Computed values

BEEF-vdW gives InGa$_3$N$_4$ (Pmm2) a mean atomic volume of 12.9 Å³/atom. DFT (PBEsol) gives Ba$_2$BO$_3$Br (P$\bar{3}$m1) an electron effective mass m* of 0.46 m₀. DFT (PBEsol) gives BaZrF6 (Fm-3m) a bulk modulus B$_0$ of 44 GPa. DFT (PBEsol) predicts that NaLiS (P4/nmm) has a mean atomic volume of 17.2 Å³/atom. hybrid DFT (HSE06) predicts that HfTa$_2$Ti$_3$N$_6$ (P$\bar{6}$m2) has a calculated electronic band gap of 0.00 eV. HSE12 predicts that Cs$_2$CaGeCl$_6$ (Fm$\bar{3}$m) has a calculated E$_g$^dir of 5.058 eV and a directional harmonic mean hole mass ⟨1/m$_h$*⟩⁻¹ of 1.116 m₀. SevenNet-0+D3(BJ) (machine-learned potential) gives ordered Sb2S0.5Se0.5Te2 (Cm, #8) a mean atomic volume of 29.3 Å³/atom. M08-HX predicts that TiSnO4 (I-4m2) (+4.5% biaxial strain in the (001) plane, other dimensions held) has a calculated E$_g$^dir of 7.345 eV. PET-OMat-S (machine-learned potential) predicts that In$_2$Sc$_2$AlN$_5$ (R3m) has a minimum optical phonon frequency ω$_{min}$ at the Γ point (imaginary modes negative) of 87.61 1/cm. DFT (r2SCAN) gives tin dichloride (P2$_1$/m) an ω$_{max}$(Γ) of the simulation cell of 234.3 1/cm. DFT (PBEsol) predicts that CaBeSbH (P3m1) has a bulk modulus B$_0$ of 57 GPa. DFT (PBEsol) gives CsNaS (P$\bar{6}$m2) a total (electronic + ionic) dielectric constant of 12.2. hybrid DFT (HSE06) predicts that Al$_4$AsS$_3$ (I4/mmm) has a mean atomic volume of 17.2 Å³/atom. DFT (r2SCAN) predicts that TiMo3 (Cmcm) has an electronic density of states near the Fermi level (within about 0.2 eV) of 0.724 states/eV per atom. hybrid DFT (HSE06) gives Ga$_3$AlN$_3$As (Pm) (-2.4% biaxial strain parallel to (001)) an elastic strain energy of 14.64 meV/atom and an avg. in-plane stress (+ = tension) of -7.302 GPa. DFT (PBEsol) predicts that monoclinic Cu2SiS3 (Cc) (+2.4% uniaxial strain along [001]) has a calculated E$_g$^dir of 1.017 eV. Measurements on unstrained Cu2SiS3 (Cc) find a band gap of 2.56 eV (powder).